Computed values

HSE06 hybrid DFT gives Ba1 Cu2 Ge1 Sn1 (I4mm) (-1.2% biaxial strain parallel to (001)) a calculated bandgap energy of 0.00 eV.
HSE06 hybrid DFT predicts that N1 O2 Sr1 Ta1 (P4mm) has a calculated minimum vertical band gap of 2.764 eV and a hole effective mass mh* harmonically averaged over directions of 0.508 m₀. Experimentally, N1 O2 Sr1 Ta1 (I4/mcm) has an optical gap of 2.1 eV (powder, diffuse reflectance onset).
PET-OMAD-S (machine-learned potential) predicts that Bi1 S1 Y1 (P4/nmm) has a bulk elastic modulus of 70 GPa.
DFT (PBEsol) predicts that Br6 K2 Ta1 (Fm-3m) has an enthalpy of formation of -1.41 eV per atom.
MACE-MPA-0 (machine-learned potential) predicts that Co4 Fe1 Mn2 Ni5 (Pmm2) (remark: without LO-TO splitting) has a top zone-centre optical mode of 257 cm-1.
HSE06 hybrid DFT predicts that Hg1 Pb5 Se6 (C2/m) has an enthalpy of formation of -0.51 eV per atom.
GAM gives Al3 Zn3 Zr2 (Pmmm) an average DOS within approximately ±0.2 eV of the Fermi level of 0.312 states/eV per atom.
r2SCAN meta-GGA gives Te1 Ti7 (Fm-3m) (P = 6 GPa) a volume of 16.7 Å³/atom.
OFR2 predicts that Cu7 W1 (Fm-3m) (remark: doubtful: it includes the strain energy of another functional's geometry) has an enthalpy of formation of 0.34 eV per atom.
DFT-LDA predicts that Sc5Bi4Se (Immm) has an average DOS within approximately ±0.2 eV of the Fermi level of 0.327 states/eV per atom.
DFT-LDA predicts that PbZn3S3Te (R3m) has a calculated bandgap energy of 0.24 eV.
rVV10 gives V5S2 (I4/mmm) an elastic modulus C33 of 88.04 GPa, an elastic modulus C44 of 5.53 GPa and a Hill-averaged Poisson ratio of 0.335.
rev-vdW-DF2 predicts that NbS3-I (P-1) (+1.6% biaxial strain parallel to (001)) has a volume of 19.4 Å³/atom.
r2SCAN meta-GGA gives Au3 Cr1 Pd4 (I4/mmm) a magnetic moment per atom of 0.47 μB per atom.
r2SCAN meta-GGA gives Ag1 V8 (I4/mmm) a volume of 13.7 Å³/atom.
DFT (PBEsol) predicts that Ti5Cu3Al2 (P3m1) has an average DOS within approximately ±0.2 eV of the Fermi level of 0.821 states/eV per atom.
DFT (PBEsol) gives Fe1 Zn2 (Pnma) an average DOS within approximately ±0.4 eV of the Fermi level of 0.545 states/eV per atom, a spin polarization near EF of -35.98 % and a largest local spin magnetic moment μ_spin of 2.198 μ_B.
MS1 gives In2 N2 O1 S1 Zn2 (Pm) a volume of 15.9 Å³/atom.
DFT (PBEsol) predicts that Cr1 N5 Nb3 Ru1 (Imm2) has a volume of 10.0 Å³/atom.
MS1 predicts that Ag1 Bi3 Cu3 (I4mm) has an average DOS within approximately ±0.2 eV of the Fermi level of 0.392 states/eV per atom.
HSE06 hybrid DFT gives Br5 Cl1 K2 Zr1 (I4mm) a calculated bandgap energy of 3.90 eV.
PET-OMat-S (machine-learned potential) gives MnAl2 (P4/mmm) a volume of 16.0 Å³/atom.
TPSS predicts that Ba3CdO4 (Cmmm) (remark: doubtful) has a hole effective mass mh* harmonically averaged over directions of 0.856 m₀.
r2SCAN+D3(BJ) predicts that C4H2N4S4 (C2/c) (P = 3 GPa) has a volume of 12.4 Å³/atom. In experiments on C4H2N4S4 (C2/c) at ambient pressure, the volume is 15.05 Å³/atom (291 K, diffraction).